TiWGa6 in C2/m / PET-OMat-S (machine-learned potential) / V/N: 16 A^3/atom
L12 Nb3Si / vdW-DF-C09 / V/N: 16 A^3/atom [experimental value: volume = 18.79 Å³/atom (diffraction)]
ScAl3C3 in P63/mmc / PET-OMAD-S (machine-learned potential) / V/N: 12 A^3/atom [experimental value: volume = 11.68 Å³/atom (diffraction)]
ZrSiO4 in P2/c, at 3 GPa / PET-MAD-S 1.6 (machine-learned potential) / V/N: 11 A^3/atom [experimental value: ZrSiO4 (I41/amd) at ambient pressure: volume = 10.94 Å³/atom (diffraction)]
Cs2LiFeF6 in P-3m1 / SevenNet-0 (machine-learned potential) / V/N: 18 A^3/atom
GeSiO4 in Cmmm, [100] axis strained uniaxially by +1% / rigid-ion Morse (force field) / V/N: 9 A^3/atom
CuHgSBr in Pmma / LDA / V/N: 22 A^3/atom [experimental value: volume = 23.77 Å³/atom (diffraction)]
Sr3Zr2SnO9 in P4/mmm, under an applied pressure of 3 GPa / r²SCAN / V/N: 14 A^3/atom
Th2Cu in I4/mcm / r²SCAN+SOC / V/N: 25 A^3/atom [experimental value: volume = 26.00 Å³/atom (diffraction)]
double perovskite Ba2ScTaO6 in Fm-3m / GGA-PBE / V/N: 14 A^3/atom
TaAlN in P4/nmm / PET-OMat-S (machine-learned potential) / V/N: 13 A^3/atom
GeSi2O6 in C2, under biaxial strain of +1.5% in the (010) plane / rigid-ion Morse (force field) / V/N: 14 A^3/atom
Al2B2N3Sb in Amm2, under an applied pressure of 8 GPa / PET-OMAD-S (machine-learned potential) / V/N: 13 A^3/atom
Sr2HfSnO6 in P4/mmm / GGA-PBE / V/N: 14 A^3/atom
AuCuO in Cmme, under an applied pressure of 1.5 GPa / PET-OMat-S (machine-learned potential) / V/N: 15 A^3/atom
LaAgSTe in P21/c, under biaxial strain of +0.8% in the (010) plane / GGA-PBE / V/N: 26 A^3/atom